{"formula": "monoclinic Sn2GeSe6", "sg": "C2/m", "case": "freestanding sheet, 2 monolayers", "xc": "PBE+D3(BJ)", "remark": "doubtful: the gap is so narrow that the bands may be inverted", "direction-averaged hole mass mh (harmonic mean) [m0]": 0.326}
{"formula": "Sn2SSe3", "sg": "P21/m", "xc": "rev-vdW-DF2", "volume [A^3/atom]": 25.5}
{"formula": "rhombohedral manganese selenophosphate (MnPSe3)", "sg": "R-3", "xc": "RPBE", "remark": "not the ground state", "calculated energy gap [eV]": 0.00, "expt.": "band gap = 2.27 eV (rhombohedral van der Waals layered, optical absorption)"}
{"formula": "Ge7C", "sg": "P3m1", "xc": "TPSS", "DOS within ~0.4 eV of EF [states/eV per atom]": 0.128}
{"formula": "Sn3SSe5", "sg": "Cm", "xc": "HSE06@PBE", "calculated energy gap [eV]": 1.28, "expt.": "Sn3SSe5 (alloy, P-3m1): optical gap = 1.41 eV (300 K, piezoreflectance)"}
{"formula": "rhombohedral In3Al2P3As2(11-20) slab", "sg": "R3m", "case": "film 4.1 angstroms in thickness", "xc": "DFT-PBEsol", "EA [eV]": 3.71}
{"formula": "monoclinic InGaO3", "sg": "C2/m", "xc": "MACE-MPA-0 (machine-learned potential)", "ΔHf [eV per atom]": -1.78}
{"formula": "triclinic PbSnSe2 (lead tin selenide)", "sg": "P1", "xc": "DFT-PBE", "calculated HOMO-LUMO energy gap ΔEHL [eV]": 0.029}
{"formula": "hexagonal NbWTe4 (niobium tungsten telluride)", "sg": "P-6m2", "case": "I-for-Te substitution (next to 3 W), 1 of 16 replaced", "xc": "DFT-PBE", "remark": "doubtful: the average over energy may be far from the value at the Fermi level itself, and can even change the other way", "DOS within ~0.4 eV of EF [states/eV per atom]": 0.459}
{"formula": "monoclinic intermetallic CuHfZr", "sg": "C2/m", "xc": "SevenNet-l3i5 (machine-learned potential)", "remark": "doubtful: it relaxed to a cell whose proportions differ from the given one's by over 8%", "bulk elastic modulus [GPa]": 94}
{"formula": "monoclinic Ga4AlAs5 (gallium aluminum arsenide)", "sg": "Cm", "xc": "DFT-PBE", "volume [A^3/atom]": 23.9}
{"formula": "monoclinic Zr3Ta2C5 (zirconium tantalum carbide)", "sg": "C2/m", "case": "neutral C vacancy defect (site 2 of 3), 30-atom supercell, referenced to the pure elements", "xc": "DFT-r2SCAN", "formation enthalpy [eV]": 0.85}
{"formula": "orthorhombic ZrTi2H3 (zirconium titanium hydride)", "sg": "Ama2", "case": "neutral Ti antisite on the Zr site, 24-atom supercell, referenced to the pure elements", "xc": "DFT-PBE", "formation enthalpy [eV]": 0.14}
{"formula": "rhombohedral scandium orthoaluminate (ScAlO3)", "sg": "R3c", "xc": "DFT-PBE", "calculated largest gap near EF [eV]": 4.807, "calculated HOMO-LUMO energy gap ΔEHL [eV]": 4.807}
{"formula": "orthorhombic CsRbSiBrI5(010) slab", "sg": "Imm2", "case": "film 15.9 angstroms in thickness", "xc": "MS2", "ionization energy [eV]": 5.83}
{"formula": "orthorhombic intermetallic Ta2CuAl", "sg": "Pmmm", "case": "neutral interstitial O, 32-atom supercell", "xc": "DFT-PBEsol", "largest atomic shift in the host crystal [Å]": 0.379}